Computed values

With rVV10, we obtain for BrCl5Sc2 (P1) a volume of 26.5 Å³/atom.
Calculations on Al2MnTl (I4/mmm) with HSE (remark: not the ground state) yield a volume of 19.2 Å³/atom.
Calculations on Ag3Se4V (P-43m) with PET-OMat-S (machine-learned potential) yield a volume of 30.1 Å³/atom.
With PBE0+SOC, we obtain for CdPb6Se7 (I4/mmm) a volume of 28.6 Å³/atom.
With r²SCAN, we obtain for Ir2RuW (P4/mmm) a volume of 14.3 Å³/atom.
With GGA-PBEsol, we obtain for La2PdZn (Amm2) a volume of 25.3 Å³/atom.
Calculations on Ba2BiNbO6 (C2/m) with MACE-MPA-0+D3(BJ) (machine-learned potential) yield a volume of 16.1 Å³/atom.
Calculations on LaMnFeSi2 (I-4m2) with HSE03 yield a volume of 18.7 Å³/atom.
Calculations on Y3HfO (Pm-3m) with SevenNet-l3i5 (machine-learned potential) yield a volume of 21.9 Å³/atom.
With LDA, we obtain for AlSe3TeTlZn (P1) a volume of 25.9 Å³/atom.
With PET-OMat-S (machine-learned potential), we obtain for CaCuSb (P6_3/mmc) a volume of 23.6 Å³/atom. In experiments on it, the volume is 23.29 Å³/atom (diffraction).
With GGA-PBEsol, we obtain for AlGa3S2Se4 (Cm) a volume of 27.1 Å³/atom.
With GGA-PBEsol, we obtain for K2PtS2 (Cmc2_1) (at a pressure of 3 GPa) a volume of 22.7 Å³/atom. As measured, K2PtS2 (Immm) at ambient pressure has a volume of 23.82 Å³/atom (diffraction).
With r²SCAN, we obtain for AlAsPSc (R3m) a volume of 24.4 Å³/atom.
With GGA-PBEsol, we obtain for BiNa2Se4Y (P2/m) a volume of 25.7 Å³/atom.
Calculations on V2W (P-3m1) with r²SCAN yield a volume of 14.1 Å³/atom.